* Ca2MgCrN4 [#31]: r²SCAN wavenumber of the most intense infrared band 632 1/cm, highest infrared intensity among the vibrational modes 2365 km/mol, combined IR intensity of all vibrational modes 8977 km/mol, highest infrared-active longitudinal optical mode frequency 936 1/cm
* orthorhombic GdMn2O5: r²SCAN+U (remark: without LO-TO splitting) highest phonon wavenumber at q = 0 (without LO–TO splitting) 703 1/cm
* Ni2ZrSnO6 [R3]: r²SCAN+U and HSE06 highest infrared-active longitudinal optical mode frequency 719 1/cm
* AgHf2TeO8 [Cmmm]: r²SCAN root-mean-square displacement of Ag along one axis at 0 K 0.036 Å, root-mean-square displacement of Hf along one axis at 0 K 0.029 Å, root-mean-square displacement of Te along one axis at 0 K 0.027 Å, root-mean-square displacement of O along one axis at 0 K 0.056 Å
* normal spinel magnesium orthotitanate [#227], hole carriers: HSE06 + SOC 300 K Seebeck coefficient when doped to 1e+18 carriers per cubic centimeter 809 μV K⁻¹, 300 K Seebeck coefficient when doped to 1e+19 carriers per cubic centimeter 611 μV K⁻¹, 300 K Seebeck coefficient when doped to 1e+20 carriers per cubic centimeter 413 μV K⁻¹, 300 K Seebeck coefficient when doped to 1e+21 carriers per cubic centimeter 221 μV K⁻¹
* Mg3FeO4 [#11]: r²SCAN+U ω_max 699 1/cm, ω_LO,max at Γ 685 1/cm, DOS-weighted average phonon frequency ω_av 369 1/cm, Debye temperature Θ_D based on the mean phonon frequency ⟨ω⟩ 709 K, widest phononic band gap 0 1/cm, zero-point energy correction 68.7 meV/atom
* molybdenum disulfide (MoS2) [#187], CB electrons: HSE06 + SOC (PF/τ)_max (300 K) 17 ×10¹⁰ W/(m K² s), (PF/τ)_max (600 K) 51 ×10¹⁰ W/(m K² s), (PF/τ)_max (900 K) 84 ×10¹⁰ W/(m K² s)
* stannite CuZn2GaSe4 [#121], CB electrons: r²SCAN + SOC (PF/τ)_max (300 K) 1.3 ×10¹⁰ W/(m K² s), (PF/τ)_max (600 K) 3.5 ×10¹⁰ W/(m K² s), (PF/τ)_max (900 K) 6.3 ×10¹⁰ W/(m K² s)
* Ge3Si13 [P1]: r²SCAN (remark: signs depend on the cell's orientation) ionic contribution to the Pockels coefficient r33 0.00 pm/V, ionic contribution to the Pockels coefficient r22 0.00 pm/V, ionic contribution to the Pockels coefficient r61 0.00 pm/V, ionic contribution to the Pockels coefficient r12 0.00 pm/V, ionic contribution to the Pockels coefficient r51 0.00 pm/V, ionic contribution to the Pockels coefficient r43 0.00 pm/V
* ordered CdTe0.5Se0.5 [#115]: r²SCAN+rVV10 mean on-site force constant Φ_ii of Cd 81 N/m, mean on-site force constant Φ_ii of Te 113 N/m, mean on-site force constant Φ_ii of Se 108 N/m
* Pd5Se4 [#14]: GGA-PBEsol unscreened plasma energy ħω_pl 2.8 eV, rms Fermi velocity √⟨v_F²⟩ 0.38 ×10⁶ m/s, spin-summed Fermi-level DOS 0.38 per eV per atom, Eliashberg coupling constant λ 0.26, λ_tr 0.26, phonon energy at which the cumulative transport electron-phonon coupling reaches half its total 12 meV
* normal spinel lithium tetrachlorozincate: r²SCAN V/N 19.6 A^3/atom; vs observed: volume = 19.77 Å³/atom (diffraction)
* hexagonal rhodium monoboride: r²SCAN + SOC (remark: The undoped crystal's own electrons and holes change the coefficient by 10 μV/K or more up to 10²¹ per cm³ at 300 K, up to 10²¹ at 600 K and up to 10²¹ at 900 K, and the second set's often at heavier doping and lower temperature too. Those values hang on the overlap, and on giving electrons and holes the same relaxation time. r2SCAN can close a real gap. HSE06 gives these bands no gap) undoped Seebeck coefficient at 300 K 0 μV K⁻¹, undoped Seebeck coefficient at 600 K 0 μV K⁻¹, undoped Seebeck coefficient at 900 K 0 μV K⁻¹
* RhGa3 [#63]: r²SCAN bulk resistivity at room temperature 34.0 μΩ·cm
* CuFeCr4Se8 [F-43m]: r²SCAN mean on-site force constant Φ_ii of Cu 70 N/m, mean on-site force constant Φ_ii of Fe 141 N/m, mean on-site force constant Φ_ii of Cr 158 N/m, mean on-site force constant Φ_ii of Se 132 N/m
* SrAl2O4 [P21]: r²SCAN computed nonpolar reference bandgap 4.82 eV